Calculated properties

| Crystal | Space group | expt. | Functional | Remark | V/N [Å3/atom] |
|---|---|---|---|---|---|
| natrotantite (Na₂Ta₄O₁₁) | - | volume = 11.99 Å³/atom (diffraction) | revPBE+D3 | - | 12.1 |
| filled skutterudite LaRu₄Sb₁₂ | - | - | DFT-HSE06 | - | 23.4 |
| orthorhombic Ni₄B₃ | - | volume = 8.36 Å³/atom (diffraction) | DFT-PBE | - | 8.4 |
| MnSiO₃ clinopyroxene | - | volume = 11.39 Å³/atom (diffraction) | r2SCAN+rVV10 | - | 11.3 |
| spinel LiTi2O4 | Fd-3m | volume = 10.55 Å³/atom (diffraction) | DFT-r2SCAN | - | 10.5 |
| Na3Si17 | Fd-3m | - | r2SCAN+rVV10 | - | 19.8 |
| B2 RuAl | Pm-3m | volume = 13.39 Å³/atom (diffraction) | r2SCAN+rVV10 | - | 13.2 |
| chalcopyrite CuGaS₂ | - | volume = 18.72 Å³/atom (diffraction) | B3LYP | - | 19.8 |
| chalcopyrite CuGaTe₂ | #122 | - | vdW-DF3-opt2 | - | 27.6 |
| bixbyite-type Tm₂S₃ | - | volume = 24.35 Å³/atom (diffraction) | MS2 | - | 24.1 |
| C14 GdRu₂ | - | - | rVV10 | - | 18.5 |
| claudetite I (As₂O₃) | - | volume = 15.30 Å³/atom (diffraction) | PET-OMATPES (a learned potential that was trained on r2SCAN), at its own relaxed structure and not DFT's | - | 15.9 |
| B6 Nd1 | #221 | volume = 10.05 Å³/atom (diffraction) | DFT-PBEsol | - | 9.9 |
| rocksalt NbC | - | volume = 11.16 Å³/atom (diffraction) | revPBE+D3 | - | 10.9 |
| Ba2ZnV2O8 | P21/c | volume = 15.12 Å³/atom (diffraction) | r2SCANh | - | 15.2 |
| Bi1 Cs1 Ge1 S4 | #14 | volume = 28.72 Å³/atom (153 K, diffraction) | HSEsol | - | 28.4 |
| Si2 Th3 | #127 | volume = 25.50 Å³/atom (diffraction) | RPBE | - | 26.0 |
| perovskite KNiF3 | Pm-3m | - | r2SCAN+U | - | 12.9 |
| ErCl3 | C2/m | - | vdW-DF-cx | - | 29.9 |
| diopside (CaMgSi₂O₆) | #15 | volume = 10.98 Å³/atom (diffraction) | r2SCAN0 | - | 10.8 |
| wurtzite InN | P63mc | volume = 15.39 Å³/atom (diffraction) | rev-vdW-DF2 | - | 15.8 |
| rocksalt KI | - | volume = 44.09 Å³/atom (diffraction) | DFT-r2SCAN | - | 44.5 |
| AlB2-type YB₂ | - | volume = 11.98 Å³/atom (diffraction) | HSE06+D3 | - | 11.6 |
| Be4B | P4/nmm | volume = 8.00 Å³/atom (diffraction) | BLYP | - | 7.9 |
| full-Heusler Ni₂MnSn | - | volume = 13.91 Å³/atom (diffraction) | revPBE+D3 | D3 may have made this false | 13.3 |
| B6 Yb1 | #221 | - | revTPSS | - | 9.8 |
| Lu5 Sn3 | #193 | - | OFR2 | - | 25.6 |
| double perovskite Ba₂YbTaO₆ | - | volume = 14.77 Å³/atom (diffraction) | DFT-HSE06 | - | 14.8 |
| beta-FeB | Pnma | volume = 8.23 Å³/atom (300 K, diffraction) | MS2 | - | 7.9 |
| F12 H24 N6 O12 S3 Sb4 | #143 | - | DFT (LDA) | - | 9.6 |
| half-Heusler TiCoSb | - | - | BEEF-vdW | - | 17.2 |
| NdAlGe | I41md | - | DFT-r2SCAN | - | 22.2 |